First-principles data

According to DFT (LDA), AlGaN₂ (space group R3m) (constrained to the InAlN₂ lattice) has a mean distance to the nearest neighbour of 2.004 Å and a mean distance from the Ga site to its 4 nearest neighbours of 2.036 Å.

According to DFT (r2SCAN), high tridymite (silica) (-1.2% strain applied along the [112̄0] axis) has a lattice constant c of 8.561 Å, a density of 1.976 g/cm³, a mean distance to the nearest neighbour of 1.600 Å, a shortest distance from O to its first shell of neighbours of 1.599 Å, a longest distance from O to its first shell of neighbours of 1.602 Å and a mean transverse strain of 0.394 %. Measurements on unstrained SiO2 (high tridymite (hexagonal), P63/mmc) find a = 5.04, c = 8.25 Å (high-temperature form). Measurements on unstrained SiO2 (high tridymite, P63/mmc) find a density of 2.2 g/cm³ (given as specific gravity).

At the DFT (PBEsol) level, lead zirconate (PbZrO₃) (space group Cmcm) (+0.8% strain applied along the [100] axis) shows an energy relative to the unstrained cell of 0.595 meV/atom and a uniaxial stress, positive in tension of 1.853 GPa.

According to PBE+U, GaGdSn₂ (space group I4̄2d) has a volume of 26.0 Å³ per atom.

At the DFT (PBEsol) level, Ir₂NbTa (space group P4/mmm) (-0.8% isotropic strain within the (001) plane) shows a volume of 15.5 Å³ per atom.

According to MACE-MPA-0 (machine-learned potential), CdO₁₀Sn₄Zn (space group Amm2) (+2% isotropic strain within the (010) plane) has an energy relative to the unstrained cell of 7.033 meV/atom and a mean in-plane stress, positive in tension of 3.940 GPa.

At the GFN1-xTB (tight binding) level, AlGa₃N₄ (space group Cm) (Cm atomic arrangement with 42% mixed pairs) shows an energy relative to the Cm order with 33% unlike pairs of -5.217 meV/atom.

At the DFT (PBEsol) level, FeCrSi2 (space group P21) (+3% uniaxial strain along [100], other dimensions held) shows a density of states within about 0.2 eV of the Fermi level of 0.889 states/eV per atom, a spin polarisation near the Fermi level of -8.33 %, a largest spin moment on one atom of 0.608 μB, an energy relative to the unstrained cell of 10.60 meV/atom and a uniaxial stress, positive in tension of 9.870 GPa.

At the r²SCAN+D3(BJ) level, AsBInN (space group P6̄m2) (P = 0.5 GPa) shows a volume of 19.0 Å³ per atom.

According to DFT (PBE), LaO₆Pb₂Ta (space group C2/m) has a formation energy of -2.28 eV per atom.

According to HSE06@PBE, GeN₄Si₂ (space group R3m) has a calculated smallest direct gap of 4.039 eV.

According to revPBE, AlRu₈Ta₃ (space group R3m) has a density of states within about 0.4 eV of the Fermi level of 1.083 states/eV per atom.

At the DFT (PBEsol) level, wurtzite beryllium telluride (+1.5% strain applied along the [112̄0] axis) shows a volume of 22.3 Å³ per atom.

According to PBE+D2, Al₂BN₃ (space group P3m1) has a calculated band gap of 3.11 eV.

According to GFN1-xTB (tight binding), As₆Ga₇Sb (space group I4̄m2) (+1.6% isotropic strain within the (001) plane) has an energy relative to the unstrained cell of 3.029 meV/atom and a mean in-plane stress, positive in tension of 1.185 GPa.

According to rev-vdW-DF2, WMo3Te8 (space group Imm2) (at 3 GPa) has a volume of 23.8 Å³ per atom.

According to DFT (r2SCAN), AlAsIn₂Sb₂ (space group Imm2) (+1.2% isotropic strain within the (100) plane) has a volume of 31.2 Å³ per atom.

According to GLLB-SC, Zn2STe (space group P-4m2) (-2.25% biaxial strain in the (110) plane) has a calculated smallest direct gap of 1.691 eV.

According to DFT (PBE), WTeMoO9 (space group Amm2) has a volume of 13.9 Å³ per atom.

At the SevenNet-l3i5 (machine-learned potential) level, tetragonal silver indium sulfide (-2% isotropic strain within the (110) plane) shows a volume of 24.8 Å³ per atom. Experimentally, unstrained AgInS2 (I-42d) has a volume of 24.16 Å³/atom (diffraction).

At the DFT (LDA) level, AlO₆ScY₂ (space group P6̄m2) (-0.5% isotropic strain within the (0001) plane) shows an energy relative to the unstrained cell of 0.540 meV/atom and a mean in-plane stress, positive in tension of -1.446 GPa.

At the DFT (PBE) level, HgZn2Sn3P6 (space group P-4m2) (-2% biaxial strain in the (110) plane) shows an energy relative to the unstrained cell of 5.804 meV/atom and a mean in-plane stress, positive in tension of -1.955 GPa.

According to DFT (PBEsol), La2ZnSnO6 (space group P4/mmm) has a calculated smallest direct gap of 1.652 eV.

At the DFT (r2SCAN) level, HfMo₃N₄ (space group P3̄m1) (-4.5% equibiaxial strain in (0001), other strain components zero) shows a density of states within about 0.2 eV of the Fermi level of 0.310 states/eV per atom, an energy relative to the unstrained cell of 109.1 meV/atom and a mean in-plane stress, positive in tension of -41.03 GPa.

According to DFT (PBEsol), As₃Ga₄P (space group Amm2) (+1.5% isotropic strain within the (001) plane) has a volume of 22.3 Å³ per atom.

According to optB88-vdW, MoSeTe (space group P6₃mc) (remark: doubtful) has a mean electron effective mass of 0.65 electron masses.

According to optB88-vdW, cubic perovskite NbO₃Sr has a volume of 13.5 Å³ per atom. Experiment gives NbO3Sr (Pnma) a volume of 13.07 Å³/atom (diffraction).

At the PBEsol+U level, HgZn3Se2Te2 (space group P3m1) (-3% biaxial strain in the (0001) plane) shows a volume of 25.1 Å³ per atom.

At the DFT (LDA) level, TaS (space group P-6m2) shows a formation energy of -0.98 eV per atom.

According to DFT (PBEsol), Be3ZnO3Se (space group Pm) (-1.5% uniaxial strain along [100]) has a volume of 10.8 Å³ per atom.

At the DFT (PBE) level, C₅GeSi₄ (space group Cm) (-1.5% strain applied along the [010] axis) shows a calculated band gap of 1.27 eV.

According to DFT (LDA), SnMoS2Se2 (space group P3m1) has a density of states within about 0.2 eV of the Fermi level of 0.270 states/eV per atom.